DFT results

Formula & Symmetry & Case & Functional & Remark & Result & lab value \\
\hline
cubic NiHfF₆ & Fm3̄m & - & DFT-PBE & - & highest spin magnetic moment among all atomic sites 1.709 μB & - \\
tetragonal KLaTi₂O₆ & I4̄2m & +3% biaxial strain in the (001) plane & DFT-PBEsol & - & out-of-plane strain ε_⊥ for the (001) orientation -1.980 % & - \\
orthorhombic ordered Ba₀.₅Sr₀.₅ZrO₃ & Cmmm & - & DFT-r2SCAN & - & heat of formation -3.58 eV per atom & - \\
tetragonal VTaO₄ & P4̄m2 & - & CHGNet 0.3.0 (machine-learned potential) & - & volume 10.5 Å^3/atom & - \\
rhombohedral magnesium metastannate (MgSnO₃) & R3̄ & R-3 order with 62% unlike pairs & revPBE+D3 & doubtful: it includes the strain energy of another functional's geometry & E_rel (reference: R3̄ ordering, 25% unlike pairs) 147.5 meV/atom & - \\
cubic double perovskite Ba₂CaOsO₆ & - & at 3 GPa & PET-OMat-S (machine-learned potential) & - & volume 14.7 Å^3/atom & Ba2CaOsO6 (Fm-3m) at ambient pressure: volume 14.60 Å³/atom (diffraction) \\
tetragonal Pb₂NbSnO₆ & P4/mmm & - & MACE-MPA-0 (machine-learned potential) & - & volume 14.0 Å^3/atom & - \\
KCuCrN2 & P-4m2 & - & optB88-vdW & - & highest spin magnetic moment among all atomic sites 2.026 μB & - \\
Sn5Se6Te4 & P3m1 & - & rev-vdW-DF2 & - & DOS within ~0.4 eV of E_F 0.396 states/eV per atom & - \\
HfTi2W3N6 & P3m1 & - & SCAN & - & DOS within ~0.4 eV of E_F 0.349 states/eV per atom & - \\
monoclinic ordered In₀.₅Ga₀.₅AlO₃ & Cm & - & DFT (LDA) & - & minimum distance from O to its nearest neighbors 1.741 angstrom; d_max from O to its first coordination shell 2.074 angstrom & - \\
trigonal WTi₃CN₃ & P3m1 & +1.5% uniaxial strain along [11-20], other dimensions held & DFT-PBE & - & computed electronic band gap 0.00 eV & - \\